Within r2SCAN+U and HSE06, V3SnO8 [Cm, no. 8] is found to have a C46 of -8.5 GPa. BiTa3(PO4)6 [R3] was studied in r2SCAN meta-GGA, where its C15 equals -1.4 GPa. Within r2SCAN+rVV10 and r2SCAN, InGeAsS [P3m1, no. 156] is found to have a C11 of 106 GPa, a C12 of 26.3 GPa, a C13 of 15.4 GPa, a C33 of 27.4 GPa, a C44 of 12.4 GPa and a C14 of -7.4 GPa. Within r2SCAN meta-GGA, calcium tartrate [C222_1, no. 20] is found to have a C44 of 27.6 GPa, a C55 of 11.6 GPa and a C66 of 15.3 GPa. Within r2SCAN+rVV10 and r2SCAN, potassium tetrabromozincate [P2_1, no. 4] is found to have a C44 of 7.0 GPa, a C55 of 9.3 GPa, a C66 of 4.8 GPa, a C15 of -5.8 GPa, a C25 of 0.3 GPa and a C35 of 4.5 GPa. GeO [P212121] was studied in r2SCAN meta-GGA, where its C11 equals 55.4 GPa, its C12 equals 7.7 GPa, its C13 equals 13.0 GPa, its C22 equals 42.4 GPa, its C23 equals 31.9 GPa and its C33 equals 88.9 GPa. Within r2SCAN+rVV10 and r2SCAN, copper tungsten selenide [P-42m, no. 111] is found to have a C11 of 95.0 GPa, a C12 of 14.5 GPa, a C13 of 9.1 GPa, a C33 of 28.8 GPa, a C44 of 9.1 GPa and a C66 of 19.8 GPa. chalcopyrite zinc germanium nitride was studied in r2SCAN meta-GGA, where its C11 equals 271 GPa, its C12 equals 140 GPa, its C13 equals 151 GPa, its C33 equals 265 GPa, its C44 equals 150 GPa and its C66 equals 141 GPa. Within r2SCAN meta-GGA, SrHfSi2O7 [C2] is found to have a C44 of 91.8 GPa, a C55 of 98.6 GPa, a C66 of 55.5 GPa, a C15 of -14.0 GPa, a C25 of 47.6 GPa and a C35 of 22.7 GPa. Within r2SCAN+rVV10 and r2SCAN, tin(II) sulfide [Cmc2_1, no. 36] is found to have a C44 of 18.5 GPa, a C55 of 38.0 GPa and a C66 of 21.0 GPa. Al2Zn3Te6 [R3, no. 146] was studied in r2SCAN+rVV10 and r2SCAN, where its C15 equals -0.3 GPa. AlInSr2S5 [Cmc2_1, no. 36] was studied in r2SCAN meta-GGA, where its C11 equals 120 GPa, its C12 equals 39.7 GPa, its C13 equals 27.5 GPa, its C22 equals 53.3 GPa, its C23 equals 48.8 GPa and its C33 equals 64.7 GPa. Within r2SCAN+rVV10 and r2SCAN, InAlTe3 [Cc] is found to have a C11 of 52.2 GPa, a C12 of 16.6 GPa, a C13 of 9.9 GPa, a C22 of 44.0 GPa, a C23 of 13.3 GPa and a C33 of 63.0 GPa. Within r2SCAN meta-GGA, AlCd2AgS4 [I-42m, no. 121] is found to have a C11 of 81.6 GPa, a C12 of 57.2 GPa, a C13 of 57.2 GPa, a C33 of 75.0 GPa, a C44 of 26.4 GPa and a C66 of 28.0 GPa. MgCaSrSi2O7 [P2_1, no. 4] was studied in r2SCAN meta-GGA, where its C46 equals 1.9 GPa. Within r2SCAN meta-GGA, cubic zirconium tungstate [P2_13, no. 198] is found to have a C11 of 155 GPa, a C12 of 72.7 GPa and a C44 of 27.5 GPa. When it is measured, the C11 is 127.6 GPa (alpha, cubic, single crystal, 300 K, pulse-echo ultrasound), the C12 is 75.5 GPa (0 K, resonant ultrasound) and the C44 is 26.2 GPa (alpha, cubic, single crystal, 300 K, pulse-echo ultrasound). Within r2SCAN meta-GGA, ordered Ba0.5Sr0.5Ga2O4 [Imm2, no. 44] is found to have a C11 of 136 GPa, a C12 of 53.9 GPa, a C13 of 48.5 GPa, a C22 of 171 GPa, a C23 of 70.1 GPa and a C33 of 139 GPa. Rb2Se2 [P-62m, no. 189] was studied in r2SCAN+rVV10 and r2SCAN, where its C11 equals 29.4 GPa, its C12 equals 17.0 GPa, its C13 equals 11.4 GPa, its C33 equals 19.7 GPa and its C44 equals 10.4 GPa. AgInSiS4 [I-4] was studied in r2SCAN meta-GGA, where its C11 equals 52.9 GPa, its C12 equals 22.3 GPa, its C13 equals 34.9 GPa, its C33 equals 52.0 GPa, its C44 equals 20.9 GPa and its C66 equals 16.4 GPa. Al5As3Se3 [Pmm2, no. 25] was studied in r2SCAN meta-GGA, where its C44 equals 33.4 GPa, its C55 equals 42.5 GPa and its C66 equals 15.1 GPa. Within r2SCAN+U and HSE06, CoNa2GeO4 [Pc, no. 7] is found to have a C46 of 1.4 GPa. KSbP2Se6 [P2_1, no. 4] was studied in r2SCAN+rVV10 and r2SCAN, where its C11 equals 34.5 GPa, its C12 equals 13.9 GPa, its C13 equals 13.3 GPa, its C22 equals 21.7 GPa, its C23 equals 15.5 GPa and its C33 equals 28.5 GPa. Within r2SCAN+rVV10 and r2SCAN, MgCd2ZnSe4 [I-4] is found to have a C11 of 70.2 GPa, a C12 of 49.4 GPa, a C13 of 49.4 GPa, a C33 of 69.7 GPa, a C44 of 25.7 GPa and a C66 of 26.3 GPa. CrZn3N4 [Pmn2_1, no. 31] was studied in r2SCAN meta-GGA, where its C11 equals 260 GPa, its C12 equals 128 GPa, its C13 equals 111 GPa, its C22 equals 262 GPa, its C23 equals 109 GPa and its C33 equals 309 GPa. Co2La3CaO8 [Cm, no. 8] was studied in r2SCAN+U and HSE06, where its C46 equals 1.8 GPa. Within r2SCAN+rVV10 and r2SCAN, AgP3Se6 [C2] is found to have a C46 of 1.2 GPa. Within r2SCAN meta-GGA, BeAg2GeSe4 [I-4, no. 82] is found to have a C16 of -0.4 GPa. Within r2SCAN meta-GGA, Y3LaO6 [C2, no. 5] is found to have a C46 of -1.0 GPa. Within r2SCAN+rVV10 and r2SCAN, KAs [P2_12_12_1, no. 19] is found to have a C11 of 42.2 GPa, a C12 of 12.3 GPa, a C13 of 13.5 GPa, a C22 of 31.6 GPa, a C23 of 11.2 GPa and a C33 of 35.6 GPa. Within r2SCAN+U and HSE06, NiTiP2O8 [R3, no. 146] is found to have a C11 of 250 GPa, a C12 of 114 GPa, a C13 of 91.0 GPa, a C33 of 209 GPa, a C44 of 57.6 GPa and a C14 of -2.3 GPa. Cd4Te3S [Pmn21] was studied in r2SCAN+rVV10 and r2SCAN, where its C44 equals 11.5 GPa, its C55 equals 11.7 GPa and its C66 equals 12.9 GPa. Within r2SCAN+U and HSE06, CrBaF5 [P2_12_12_1, no. 19] is found to have a C44 of 25.9 GPa, a C55 of 24.0 GPa and a C66 of 38.1 GPa.